Calculated properties

Within DFT (PBE), hexagonal LiBeN (space group #194) is found to have a calculated least direct gap of 3.70 eV.
Within hybrid DFT (HSE06), Li2CuN (space group P63/mmc) is found to have a volume of 11 Å³ per atom.
CaIr (space group Pm-3m) was studied in DFT (r2SCAN), where its shear modulus equals 34 GPa and its Young's modulus equals 91 GPa.
trigonal BaNi2MnO6 (space group #149) was studied in DFT (r2SCAN), where its volume equals 13 Å³ per atom.
rh-In2O3 was studied in DFT (r2SCAN), where its calculated least direct gap equals 1.84 eV. When In2O3 (cubic bixbyite, Ia-3) is measured, the band gap is 2.9 eV.
anti-Ruddlesden–Popper Ca4As2O (space group I4/mmm) was studied in hybrid DFT (HSE06), where its calculated least direct gap equals 2.20 eV.
orthorhombic CdV2O6 (space group #64) was studied in r2SCAN+rVV10, where its shear modulus equals 30 GPa and its Young's modulus equals 73 GPa.
Within DFT (PBE), orthorhombic Cs2AgNbSe4 (space group #70) is found to have a formation energy of -1.0 eV per atom.
Within DFT (r2SCAN), tetragonal CaCrSb (space group #129) is found to have a largest atomic moment of 3.85 μB, a magnetisation of 0.00 T and a lead of parallel spins over the best other order of -410 meV per magnetic atom.
Within r2SCAN+rVV10, triclinic Cd2SnSe4 (space group #1) is found to have a net magnetic moment of 0.0 μB per atom.
Within DFT (r2SCAN), orthorhombic NbNi6Al (space group #25) is found to have a density of 8.49 g/cm³, an energy above competing phases of 65 meV/atom, a cohesive energy of 5.05 eV/atom and a states at Fermi level of 0.53 per eV per atom.
orthorhombic K2BeZnAs2 (space group #59) was studied in r2SCAN+rVV10, where its volume equals 24 Å³ per atom.
cubic Cs2MgSiO4 (space group #216) was studied in DFT (PBE), where its density equals 4.42 g/cm³, its energy above competing phases equals -10 meV/atom and its cohesive energy equals 4.88 eV/atom.
Within hybrid DFT (HSE06), monoclinic Sr4HgO5 (space group #5) is found to have a calculated least direct gap of 3.31 eV.
Within r2SCAN+rVV10, rhombohedral Th2SiTe2 (space group #166) is found to have a formation energy of -1.0 eV per atom.
orthorhombic MnSbF8 (space group #65) was studied in r2SCAN+U+rVV10, where its volume equals 12 Å³ per atom.